Computed values

NbV4Ni intermetallic (space group F-43m) by optPBE-vdW -> volume 14.3 Å³ per atom
CuAuInAlTe4 (space group I-4), -1.6% biaxial strain in the (110) plane by r2SCAN meta-GGA -> volume 29.6 Å³ per atom
K2TiBr4I2 (space group C2/m) by PET-OMat-S (machine-learned potential) -> volume 37.6 Å³ per atom
ZrFe2Sb (space group P63/mmc) by PET-OMat-S (machine-learned potential) (remark: not the ground state) -> volume 16.3 Å³ per atom
Zr4N4BrClI2 (space group C2) by HSE06+D3 -> volume 23.5 Å³ per atom
Pt10NiPd (space group C2/m) by EAM (force field) -> volume 15.0 Å³ per atom
MnSeO5 (space group C2/c) by r2SCAN meta-GGA -> volume 12.0 Å³ per atom
In2Al2PAs3 (space group P3m1) by DFT (PBEsol) -> volume 24.8 Å³ per atom
LuInCr2O8 (space group P-3m1) by SevenNet-l3i5 (machine-learned potential) -> volume 18.1 Å³ per atom
ZrSiO4 (space group R-3m) by SevenNet-l3i5 (machine-learned potential) -> volume 9.6 Å³ per atom [observed: ZrSiO4 (I41/amd): volume = 10.99 Å³/atom (diffraction)]
MnFe2PtPd2 (space group P2/m) by DFT (PBEsol) (remark: not the ground state) -> volume 13.5 Å³ per atom
Cu2TiS2Te (space group Imm2) by DFT (PBEsol) -> volume 20.4 Å³ per atom
GeSe2 (space group I-42d), at 4 GPa by HSE06 hybrid DFT -> volume 24.2 Å³ per atom
C23H12F3NO6S4 (space group P-1) by rVV10 -> volume 11.1 Å³ per atom [observed: volume = 12.19 Å³/atom (300 K, diffraction)]
lanthanum silver oxide (LaAg2O4) (space group I4_1/a), -1.5% biaxial strain in the (001) plane by SG4 -> volume 13.2 Å³ per atom
AgInGeS4 (space group I-4) by HSE06 hybrid DFT -> volume 25.1 Å³ per atom
platinum silver silicide (Pt5AgSi) (space group P4/mmm) by HSE06 hybrid DFT -> volume 15.6 Å³ per atom
Hf6RhPb2 intermetallic (space group P-62m), +1% uniaxial strain along [0001] by PET-OMAD-S (machine-learned potential) -> volume 21.1 Å³ per atom
C10H12N2 (space group P21/c), at 1 GPa by PET-OMat-S+D3(BJ) (machine-learned potential) -> volume 8.4 Å³ per atom [observed: C10H12N2 (P21/c) at ambient pressure: volume = 9.28 Å³/atom (298 K, diffraction)]
Mg4La2PtZn intermetallic (space group Amm2) by r2SCAN meta-GGA -> volume 24.0 Å³ per atom
Au3PO4 (space group P-43m) by MACE-MPA-0 (machine-learned potential) -> volume 15.0 Å³ per atom
SrAlB2O6 (space group R-3), at 8 GPa by DFT-LDA -> volume 9.6 Å³ per atom
Hf2MnPt9 (space group P4/mmm), spins alternating (100) planes by DFT (PBEsol) -> volume 15.4 Å³ per atom
palladium selenide (Pd2Se3) (space group R-3m) by rVV10 -> volume 20.3 Å³ per atom
indium aluminum oxide (In3AlO6) (space group R3), at 9 GPa by PET-OMAD-S+D3(BJ) (machine-learned potential) -> volume 10.9 Å³ per atom
Si2C3 (space group Imma) by rVV10 -> volume 11.5 Å³ per atom
Nb2Si3C5 (space group I-4m2) by DFT (PBEsol) -> volume 11.8 Å³ per atom
C2H6Br5SeTa (space group Cmc2_1) by rVV10 -> volume 19.6 Å³ per atom
C7H5Br2NO2 (space group P-1), +3% uniaxial strain along [001] by r²SCAN+D3(BJ) -> volume 12.1 Å³ per atom [observed: unstrained C7H5Br2NO2 (P-1): volume = 12.35 Å³/atom (293 K, diffraction)]
Ti8Ni3Ag intermetallic (space group P4/mmm) by r2SCAN meta-GGA -> volume 15.1 Å³ per atom
SrO (space group P63/mmc) by rigid-ion Morse (force field) -> volume 17.2 Å³ per atom [observed: SrO (Fm-3m): volume = 17.18 Å³/atom (diffraction)]
niobium cobalt nickel silicide (NbCo2NiSi5) (space group P3m1) by DFT (PBEsol) -> volume 13.4 Å³ per atom